With r²SCAN, we obtain for IrCo2NiSi4 (space group Pmmm) a unit-cell edge length a of 3.201 Å, a cell parameter along the b axis of 3.783 Å, a unit-cell edge length c of 7.468 Å, a density of 8.834 g/cc and a nearest-neighbor distance averaged over all atoms of 2.427 Å.

With HSE, we obtain for Li2PtH6 (space group Fm-3m) a unit-cell edge length a of 6.662 Å, a density of 4.830 g/cc and a nearest-neighbor distance averaged over all atoms of 1.791 Å. Experiment gives it a = 6.768 Å (295 K, powder X-ray diffraction).

With r²SCAN, we obtain for molybdenum dioxide (space group Pa-3) a unit-cell edge length a of 5.006 Å, a density of 6.776 g/cc, a nearest-neighbor distance averaged over all atoms of 2.046 Å and a minimum pair distance r_min around Mo sites of 2.046 Å. Experiment gives MoO2 (tugarinovite, P21/c) a density of 6.46 g/cm³.

With rev-vdW-DF2, we obtain for Pb2HgS2I2 (space group C2/m) a unit-cell edge length a of 14.05 Å, a cell parameter along the b axis of 4.396 Å, a unit-cell edge length c of 9.179 Å, a density of 6.838 g/cc, a nearest-neighbor distance averaged over all atoms of 2.811 Å and a conventional unit-cell parameter β of 126.9 °.

Calculations on C10H5FN2 (space group P-1) with r2SCAN+D3(BJ) yield a unit-cell edge length a of 6.826 Å, a unit-cell edge length c of 8.940 Å, a density of 1.448 g/cc, a nearest-neighbor distance averaged over all atoms of 1.161 Å, a shortest C–X distance (X in the first shell) of 1.079 Å and a d_max from C to its first coordination shell of 1.433 Å. Experiment gives it a = 6.954, b = 7.366, c = 9.149 Å (single crystal, 293 K, single-crystal X-ray diffraction, on the paper's own axes).

With r²SCAN, we obtain for spinel Sc2CdS4 a unit-cell edge length a of 10.79 Å, a density of 3.500 g/cc and a nearest-neighbor distance averaged over all atoms of 2.545 Å. Measurements on it find a = 10.733 Å (spinel).

With GGA-PBEsol, we obtain for Sr4Ag3Sn (space group Pmm2) a unit-cell edge length a of 4.449 Å, a cell parameter along the b axis of 4.766 Å, a unit-cell edge length c of 11.81 Å, a density of 5.258 g/cc and a nearest-neighbor distance averaged over all atoms of 3.095 Å.

With HSE06+D3, we obtain for C5FeO5 (space group C2/c) (-2.4% (100) biaxial strain) a unit-cell edge length a of 11.86 Å, a cell parameter along the b axis of 6.583 Å, a unit-cell edge length c of 9.083 Å, a density of 1.925 g/cc, a nearest-neighbor distance averaged over all atoms of 1.202 Å and a shortest C–X distance (X in the first shell) of 1.141 Å. In experiments on C5FeO5 (C2/c), a = 11.71, b = 6.8, c = 9.28 Å (X-ray diffraction, on the paper's own axes).

With r2SCAN+D3(BJ), we obtain for C8H6N2O2Te4 (space group P-1) (1.5 GPa) a unit-cell edge length a of 3.928 Å, a cell parameter along the b axis of 6.712 Å, a unit-cell edge length c of 11.45 Å, a density of 3.877 g/cc and a nearest-neighbor distance averaged over all atoms of 1.367 Å.

Calculations on MgBe3Po4 (space group P-43m) with HSE yield a unit-cell edge length a of 6.055 Å, a density of 6.637 g/cc and a nearest-neighbor distance averaged over all atoms of 2.599 Å.

With r²SCAN, we obtain for Hf2Ti2IrCu (space group P4/mmm) a unit-cell edge length a of 3.093 Å, a unit-cell edge length c of 10.61 Å, a density of 11.60 g/cc, a nearest-neighbor distance averaged over all atoms of 2.757 Å, a shortest Ir–X distance (X in the first shell) of 2.698 Å and a d_max from Ir to its first coordination shell of 2.698 Å.

Calculations on delta-gallium selenide (space group P63mc) (-2.4% uniaxial deformation along [1-100]) with HSE06+D3 yield a unit-cell edge length a of 3.699 Å, a unit-cell edge length c of 33.00 Å, a density of 4.979 g/cc, a nearest-neighbor distance averaged over all atoms of 2.437 Å, a shortest Se–X distance (X in the first shell) of 2.437 Å and a d_max from Se to its first coordination shell of 2.454 Å. Measurements on unstrained GaSe (4-layer polytype, P63mc) find a = 3.755, c = 31.99 Å (crystal structure determination). Measurements on unstrained GaSe (phase not stated) find a density of 5 g/cm³.